First-principles data

orthorhombic perovskite ytterbium orthochromite / DFT-PBEsol (remark: doubtful; 4f levels left out; 4f moments left out) / maximum local spin moment: 2.732 μ_B; vs measured: ordered moment = 2.8 μB (orthorhombic perovskite, for Cr, neutron diffraction)
Ti$_{2}$VO$_{5}$ (C2/c, monoclinic) / DFT-PBEsol (remark: doubtful: it relaxed to a cell whose proportions differ from the given one's by over 8%) / maximum local spin moment: 1.595 μ_B
Cs$_{2}$HfF$_{4}$Cl$_{2}$ (C2/m, monoclinic), v$_{\mathrm{F}}^{×}$ defect, supercell of 36 atoms / DFT-PBEsol (remark: doubtful: differences from other cells or methods may come from unequal k-meshes, smearings or other settings) / maximum local spin moment: 0.188 μ_B
PbMn$_{2}$Br$_{6}$ (C2/m, monoclinic) / r²SCAN+D3(BJ) / maximum local spin moment: 4.614 μ_B
Mg$_{2}$IrInO$_{6}$ (R3, rhombohedral) / vdW-DF-cx (remark: not the ground state) / maximum local spin moment: 1.110 μ_B
ordered TiBr$_{0.5}$I$_{2.5}$ (Amm2, orthorhombic) / r²SCAN+D3(BJ) (remark: doubtful: the cell's symmetry or starting geometry may have kept it from a lower structure) / maximum local spin moment: 0.924 μ_B
Mg$_{3}$MnO$_{4}$ (Cmmm, orthorhombic) / PBEsol+SOC / maximum local spin moment: 4.366 μ_B / largest magnitude of the atomic orbital moment μ$_{L}$: 0.001 μ_B
K$_{2}$RuO$_{2}$F$_{4}$ (C2/m, monoclinic), N$_{\mathrm{O}}$ defect, 1 of 8 replaced / DFT-PBEsol (remark: doubtful: differences from other cells or methods may come from unequal k-meshes, smearings or other settings) / maximum local spin moment: 0.386 μ_B
(100)-oriented perovskite gadolinium manganite surface, 11.1 Å slab / DFT-HSE06 (remark: not the ground state) / maximum local spin moment: 6.946 μ_B
RhCu3Pd2 (P4/mmm) / DFT-PBEsol / maximum local spin moment: 0.382 μ_B
brownmillerite-type C2A, W$_{\mathrm{Al}}$ defect (4-fold site), 1 of 8 replaced / DFT-PBEsol (remark: doubtful: two programs disagree under PBEsol) / maximum local spin moment: 0.357 μ_B
Sr2FeTaO6 (P21/c), (010) surface, 5.6 Å film / r²SCAN+rVV10 (remark: not the ground state) / maximum local spin moment: 3.777 μ_B
Mn$_{4}$N$_{3}$ (I4/mmm, tetragonal) / DFT-HSE06 / maximum local spin moment: 3.776 μ_B
elpasolite Cs$_{2}$NaUCl$_{6}$ / DFT-PBEsol / maximum local spin moment: 2.620 μ_B
(001)-oriented NiTi$_{2}$O$_{5}$ surface (Cmcm, orthorhombic), 4.9 Å slab / DFT-HSE06 / maximum local spin moment: 1.731 μ_B
Na$_{3}$CrO$_{4}$ (I$\bar{4}$2m, tetragonal) / DFT-r2SCAN / maximum local spin moment: 0.825 μ_B
Sr2NiWO6 (I4/m) / DFT-PBEsol / maximum local spin moment: 1.566 μ_B; vs measured: ordered moment = 1.9 μB (for Ni, give or take 0.2, at 1.5 K, by neutron diffraction, on a powder)
VP$_{2}$S$_{6}$ (R3, rhombohedral) / rVV10 / maximum local spin moment: 1.167 μ_B
NaH$_{3}$O$_{2}$ (Pbca, orthorhombic), v$_{\mathrm{H}}^{×}$ defect (site 3 of 3), supercell of 48 atoms / HSE06+D3(BJ) (remark: doubtful: differences from other cells or methods may come from unequal k-meshes, smearings or other settings) / maximum local spin moment: 0.294 μ_B
CoAl$_{2}$S$_{4}$ (I4$_{1}$/amd, tetragonal) / OFR2 (remark: not the ground state) / maximum local spin moment: 2.342 μ_B
RbErO2 (R-3m) / DFT-r2SCAN / maximum local spin moment: 2.954 μ_B
KCrS$_{2}$O$_{8}$ (P$\bar{3}$, trigonal) / DFT-PBEsol / maximum local spin moment: 2.498 μ_B
MnZnF4 (Pnc2) / DFT (LDA) (remark: not the ground state) / maximum local spin moment: 4.864 μ_B
CuSiF6 (P-1) / B3PW91 / maximum local spin moment: 0.858 μ_B